Computed values

rock-salt HfC (Fm-3m) by r2SCAN meta-GGA -> density of states within about 0.4 eV of the Fermi energy 0.128 states/eV per atom, Drude plasma energy ħω_p averaged over directions 3.667 eV, direction-averaged ρλ 28.03 10⁻¹⁶ Ω m²
Rb (Im3̄m), under biaxial strain of -0.8% in the (001) plane by PBE+SOC -> mean atomic volume 73.6 Å3/atom; vs measured: unstrained Rb (Im-3m): volume = 88.14 Å³/atom (77 K, diffraction)
cubic TiAl₃ by GGA-PBEsol -> mass density 3.473 g/cm^3, average distance from each atom to its closest neighbor 2.792 Å, lattice constant a 3.949 Å, mean separation ⟨d⟩ between aluminum and its 12 closest neighbors 2.792 Å, mean separation ⟨d⟩ between titanium and its 12 closest neighbors 2.792 Å; vs measured: a = 3.972 Å (metastable L1_2, AuCu3 type, made by splat cooling); TiAl3 (I4/mmm): density = 3.3 g/cm³
ScLiS2 (P3m1) by GGA-PBEsol -> minimum optical phonon frequency ω_min at the Γ point (imaginary modes negative) 164.7 cm-1
ZrNbC₂ (P4/mmm) by PET-OMAD-S (machine-learned potential) -> mean atomic volume 11.8 Å3/atom
CdZnS₂ (P4̄m2), under biaxial strain of +1.2% in the (001) plane by PET-OMAD-S+D3(BJ) (machine-learned potential) -> mean atomic volume 21.4 Å3/atom
In₂ScN₃ (P3̄m1) by GGA-PBEsol (remark: doubtful) -> direction-averaged optical dielectric constant 9.635, mean κ_lat (T = 300 K) 9.655 W m-1 K-1, in-plane (⊥ c) lattice thermal conductivity at room temperature 10.05 W m-1 K-1, lattice thermal conductivity in the c direction at room temperature 8.859 W m-1 K-1, κl,avg (300 K, no isotope scattering) 9.661 W m-1 K-1, directionally averaged long-wavelength refractive index 3.104
TlScSe2 (I4/mcm) by GGA-PBEsol (remark: doubtful: the cell is unstable against strain in DFT) -> elastic modulus C11 43.64 GPa, elastic modulus C12 13.25 GPa, elastic modulus C13 18.02 GPa, elastic modulus C33 89.69 GPa, elastic modulus C44 -30.65 GPa